With r²SCAN, we obtain for the vanadium palladium selenide VPd5Se (P4/mmm, tetragonal) a volume of 16.0 A^3/atom.

With r2SCAN+rVV10, we obtain for Cu2PF (C2/m, monoclinic) a volume of 13.0 A^3/atom.

Calculations on NaCl-type ThC with r²SCAN yield a volume of 19.3 A^3/atom.

With r²SCAN, we obtain for Ta (P6/mmm) a volume of 18.6 A^3/atom. Measurements on Ta (P-421m) find a volume of 18.34 Å³/atom (diffraction).

Calculations on Fe2AlSi4 (Fmm2) with r²SCAN yield a volume of 12.4 A^3/atom.

Calculations on the barium yttrium tungsten telluride BaY2WTe6 (P6_3/m, hexagonal) with r²SCAN yield a volume of 37.8 A^3/atom.

With r²SCAN, we obtain for the iron rhodium oxide Fe4Rh2O9 (P-3c1, trigonal) a volume of 10.2 A^3/atom.

Calculations on the scandium nickel phosphide ScNi4P2 (R-3m, rhombohedral) with r²SCAN yield a volume of 12.4 A^3/atom.

Calculations on Fe2Ni2Ir intermetallic (C2/m, monoclinic) with r²SCAN yield a volume of 12.2 A^3/atom.

Calculations on the bismuth cobalt telluride Bi2CoTe5 (P1, triclinic) with r2SCAN+rVV10 yield a volume of 30.8 A^3/atom.

With r2SCAN+rVV10, we obtain for Cd2Ga3P3Se2 (Imm2, orthorhombic) (spin-unpolarized) a volume of 22.9 A^3/atom.

Calculations on ordered Ge0.5Si0.5S2 (I-4, tetragonal) with r²SCAN yield a volume of 23.3 A^3/atom.

With HSE06, we obtain for the magnesium vanadium oxide Mg3VO4 (P2/c, monoclinic) a volume of 9.4 A^3/atom.

With r²SCAN, we obtain for the barium iron titanium nitride Ba3FeTiN4 (C2/m, monoclinic) a volume of 20.4 A^3/atom.

With r2SCAN+U, we obtain for NiTiGeO5 (P-1, triclinic) a volume of 10.1 A^3/atom.

Calculations on Ni2Bi intermetallic (I4/mmm, tetragonal) with r2SCAN+rVV10 yield a volume of 15.1 A^3/atom.